Simulation summary

Task: estimate the PBEsol result for V3Ta2TiN6 (P3m1).
Answer: bulk modulus K 337 GPa

Q: What does r²SCAN give for AgGaS2 (P3m1)?
A: The average volume per atom is 18.9 Å3/atom.
When AgGaS2 (I-42d) is measured, the volume is 21.30 Å³/atom (diffraction).

Task: estimate the r²SCAN result for scandium oxysulfide (P-3m1) (remark: without LO-TO splitting).
Answer: highest phonon wavenumber at q = 0 (without LO–TO splitting) 517 cm^-1

Task: estimate the r²SCAN result for Zn2SnTe2Se2 (P2) (at 6 GPa).
Answer: cell parameter a 5.678 angstrom, unit-cell parameter b 5.570 angstrom, cell parameter along the c axis 5.685 angstrom, ρ_calc 6.121 g/cm^3, average nearest-neighbor distance ⟨d_NN⟩ 2.478 angstrom and d_min(Se–first shell) 2.419 angstrom

Task: estimate the PET-OMAD-S (machine-learned potential) result for Ta2BP (P6_3/mmc).
Answer: elastic tensor component C44 199.5 GPa, Poisson's ratio (Voigt–Reuss–Hill average) 0.235, longitudinal wave velocity of the polycrystalline aggregate 5.742 km/s, transverse sound velocity v_t of the polycrystalline aggregate 3.379 km/s and Debye temperature (elastic) 465.1 K

Q: What does PBEsol give for ZnCuPtSr (R3m)?
A: The bulk modulus K is 64 GPa.

Task: estimate the CHGNet 0.3.0 (machine-learned potential) result for V2LuLaO8 (I-4m2).
Answer: G_H 29.63 GPa, aggregate Young's modulus Y (VRH) 81.62 GPa, elastic tensor component C11 172.1 GPa, elastic tensor component C12 58.23 GPa, elastic tensor component C13 82.59 GPa and elastic tensor component C33 221.2 GPa

Task: estimate the HSE06 result for CuCdY2 (P4/mmm).
Answer: calculated bandgap 0.00 eV

Q: What does r²SCAN give for AlZnSbTe (R3m) (uniaxially strained by +1% along [1-100])?
A: The average volume per atom is 29.2 Å3/atom.

Task: estimate the N12-SX result for In4GaP3As2 (R3m).
Answer: calculated E_g^dir 0.835 eV

Q: What does EV93 give for AgYSe2 (C2) (lattice parameters set to YAgS2 values)?
A: The calculated bandgap is 0.88 eV.

Q: What does r²SCAN give for ZrMg2O4 (C2/m)?
A: The minimum optical phonon frequency ω_min at the Γ point (imaginary modes negative) is 157.3 cm^-1, the average lattice thermal conductivity at 300 K is 13.44 W m⁻¹ K⁻¹ and the average κ_L at 300 K (isotopically pure) is 13.60 W m⁻¹ K⁻¹.